Calculated properties

Calculations on BaBeF$_4$ [I4$_1$/a] with r2SCAN0 yield a theoretical bandgap of 11.1 eV. Calculations on chalcopyrite GaAlAs$_2$ with r2SCANh yield a theoretical bandgap of 2.2 eV. Calculations on KIn$_3$S$_4$ [Cm] with HSE06 yield a theoretical bandgap of 2.4 eV. Calculations on BaSrNCl [R-3m] with HSE06 yield a theoretical bandgap of 2.4 eV. Calculations on HfMoO$_4$(TeO$_3$) [P3m1] with r2SCAN+D4 yield a theoretical bandgap of 4.0 eV. Calculations on CuMnSeI [I212121] with HSE06 yield a theoretical bandgap of 2.6 eV. Calculations on YbPt [Pnma] with r²SCAN yield a theoretical bandgap of 0.0 eV. With HSE06, we obtain for Ag2CaSiSe4 [I-42m] a theoretical bandgap of 0.6 eV. With r²SCAN, we obtain for Ni2ZnGa2Bi [R-3m] (no spin) a theoretical bandgap of 0.0 eV. With GW (G0W0@r2SCAN), we obtain for HB$_3$O$_5$ [P2$_1$] a theoretical bandgap of 10.9 eV. Calculations on alpha-Hg2MoO4 [C2/c] with HSE06 yield a theoretical bandgap of 2.7 eV. Calculations on ThMg4As4 [P-3m1] with HSE06 yield a theoretical bandgap of 0.0 eV. With HSE06, we obtain for monoclinic SrBiO$_3$ a theoretical bandgap of 1.2 eV. With r2SCAN+rVV10, we obtain for NaCu2InI6 [C2/m] a theoretical bandgap of 0.0 eV. With HSE06, we obtain for SrBe$_3$O$_4$ [P$\bar{6}$2c] a theoretical bandgap of 5.7 eV. With r²SCAN, we obtain for GdPtAs [P6$_3$/mmc] a theoretical bandgap of 0.0 eV. Calculations on Tl$_2$CdSnSe$_4$ [I$\bar{4}$2m] with HSEsol yield a theoretical bandgap of 1.0 eV. Experimentally, it has a band gap of 1.39 eV (optical). Calculations on Y$_2$O$_2$S [Pnma] with HSE06 yield a theoretical bandgap of 3.8 eV. Experimentally, Y2O2S (P-3m1) has a band gap of 4.6 eV. Calculations on monoclinic MoO$_2$ [P2$_1$/c] with r2SCAN+rVV10 yield a theoretical bandgap of 0.0 eV. With HSE06, we obtain for NaInS$_2$ [P2/m] a theoretical bandgap of 0.7 eV. When NaInS2 (R-3m) is measured, the band gap is 2.3 eV. With r²SCAN, we obtain for LiNi$_3$ [Imm2] a theoretical bandgap of 0.0 eV. With HSE06, we obtain for CsSbAs$_2$O$_6$ [P$\bar{3}$m1] a theoretical bandgap of 3.6 eV. With r²SCAN, we obtain for LaTiOsO$_6$ [P2/c] a theoretical bandgap of 1.5 eV. With r²SCAN, we obtain for BaAcScHfO$_6$ [P2$_1$] a theoretical bandgap of 4.5 eV. With r²SCAN, we obtain for Ta$_4$WPt$_2$Ge [I4/mcm] a theoretical bandgap of 0.0 eV. With PBE, we obtain for VMnOsSi [F$\bar{4}$3m] a theoretical bandgap of 0.0 eV. With r²SCAN, we obtain for Ca$_3$LuGeSi$_5$ [Amm2] a theoretical bandgap of 0.0 eV. Calculations on RhNbO$_4$ [I4$_1$md] with evGW0 yield a theoretical bandgap of 2.0 eV. With HSE06, we obtain for Li$_2$(OH)Cl [P4mm] a theoretical bandgap of 7.0 eV. With HSE06, we obtain for TlTi$_2$F$_7$ [I4/mmm] a theoretical bandgap of 3.5 eV. With PBE0, we obtain for Rb$_2$ZrF$_6$ [I4/m] a theoretical bandgap of 9.5 eV. Calculations on hexagonal LiZnSb [P63mc] with HSE06 yield a theoretical bandgap of 1.0 eV.